Computed values

DFT-HSE06 run on Rb2GeTeO6 [P-31c] finished: calculated direct gap Eg^dir = 4.66 eV
DFT-r2SCAN run on CaCuSi [P63/mmc], (0001) surface finished: surface energy σ = 1.30 J m-2
DFT-r2SCAN run on tetragonal LiGdOSe [P4/nmm] finished: net spin moment = 0.00 μB/atom
DFT-r2SCAN run on hexagonal Ba3MgS3Br2 [P63/mcm] finished: crystallographic density Dx = 4.59 g/cm3, energy relative to the most stable decomposition products = 76 meV per atom, E_coh = 4.37 eV atom⁻¹
VASP (PBEsol with hybrid band edges) run on MoS2 with Nb impurities at 10^19 cm⁻³, grown at 700 °C under conditions corresponding to 0.1 on a scale from anion-poor (0) to anion-rich (1) (remark: an upper limit) finished: log10 of the compensating charge concentration in cm⁻³ = 12
DFT-r2SCAN run on sulvanite-type copper vanadium selenide finished: net spin moment = 0.00 μB/atom
RPBE run on LaIrSb [Pnma], compare: mixture finished: V0 (RPBE) = 24.06 A^3/atom, energy of formation E_f at the RPBE level = -0.853 eV atom⁻¹
Our DFT code (PBEsol) run on Si: silicon with 2 Pt and 2 H added, structure 0a938a finished: energy referenced to the starting point = 0.01 eV
DFT-r2SCAN run on Co2ZnGa [I4/mmm] finished: enthalpy of formation = -0.07 eV atom⁻¹
PET-MAD, on structures that it relaxed and DFT didn't run on orthorhombic YIrGe2 (001) surface [Immm] (remark: on (001), nearest to Ge and Y) finished: MLIP energy of adjacent coadsorbed CH4 fragments (MLIP-relaxed structures) = 0.16 eV
VASP (PBEsol with hybrid band edges) run on 50% SnSe-alloyed SnS:Na (N_Na = 10^19.5 cm⁻³, T_growth = 700 °C, anion share = 0.85) finished: log10 hole carrier concentration (cm-3) = 19.76, acceptor binding energy = 0.00151 eV, log10 of the compensating charge concentration in cm⁻³ = 15.43, dopant chemical potential relative to saturation = -0.375 eV
r2SCAN+rVV10 run on Ba2SmInTe5 [Cmc21] finished: enthalpy of formation = -1.57 eV atom⁻¹
DD-r2SCANH with spin-orbit coupling run on γ-sodium molybdate finished: Eg^dir − Eg (DD-r2SCANH) = 0.03 eV
DFT-r2SCAN run on monoclinic SrPr3Ni4 [P21/m] finished: crystallographic density Dx = 6.65 g/cm3, energy relative to the most stable decomposition products = 55 meV per atom, electronic DOS g(EF) = 0.76 per eV per atom
r2SCAN+rVV10 run on tetragonal Sr3Al2O5Cl2 [I4/mmm] finished: crystallographic density Dx = 4.47 g/cm3, energy relative to the most stable decomposition products = 41 meV per atom, E_coh = 5.73 eV atom⁻¹
DFT-r2SCAN run on orthorhombic MgCuAl2 [Cmcm], H interstitial defect (H_i) finished: E_bind (single H interstitial) = -0.39 eV, relaxation volume of one H interstitial = 3.7 Å^3, change in total magnetic moment of the cell on adding one H atom = 0.00 μB
DFT-r2SCAN run on rhombohedral NbAsSe2 [R-3m] finished: atomic volume = 24.1 A^3/atom
DFT-r2SCAN run on cubic TlBi [Pm-3m] finished: calculated E_gap = 0.00 eV
DFT-PBE run on tetragonal KNi2S2 (001) surface [I4/mmm] finished: electron work function = 1.33 eV
DFT-HSE06 run on cubic Cd4P2Cl3 [Pa-3] finished: calculated direct gap Eg^dir = 2.32 eV
DFT-HSE06 run on monoclinic TlSbO2 [C2/c] finished: calculated E_gap = 1.79 eV
DFT-r2SCAN run on rhombohedral Mg2ScAlO5 [R3m] finished: atomic volume = 11.0 A^3/atom
r2SCAN+rVV10 run on VRh [Cmmm], (110) surface finished: electron work function = 4.87 eV
r2SCAN+U run on BaSrFe2O6 [P4/mmm] finished: min(E_non-FM) − EFM = 20 meV per magnetic atom
r2SCAN, against HSE06's band edges run on orthorhombic cesium metaarsenite (CsAsO2) [Pbcm], Ge replacing As (GeAs) finished: EC − ED = 3.94 eV, acceptor ionisation energy (EA − EV) = 2.20 eV, depth of the defect's deepest level from the nearer band edge = 2.20 eV, classical capture barrier = 0.59 eV
DFT-r2SCAN run on orthorhombic Eu2Ir2GaC [Immm] finished: atomic volume = 20.6 A^3/atom
DFT-r2SCAN run on SmPd2Au3 [Imm2] (remark: 4f moments left out) finished: net spin moment = 0.00 μB/atom
r2SCAN+rVV10 run on cuprite (cuprous oxide), (111) slab finished: ionization energy = 5.00 eV; vs measured: ionisation energy 5.78 eV ((111) face, 90 K, 6 eV laser photoemission)
DFT-r2SCAN run on Pt3Te2 [R32] finished: atomic volume = 21.3 A^3/atom
DFT-r2SCAN run on orthorhombic Ni4SiP [Pmn21] finished: crystallographic density Dx = 7.38 g/cm3, energy relative to the most stable decomposition products = 36 meV per atom, E_coh = 4.94 eV atom⁻¹, electronic DOS g(EF) = 0.56 per eV per atom
DFT-r2SCAN run on trigonal MgZr [P-3m1] finished: net spin moment = 0.00 μB/atom
HSE (32% exact exchange) run on C impurity in Al20Ga26B2N48 strained by −1.5% finished: energy relative to the unstrained binaries = 111 meV per cation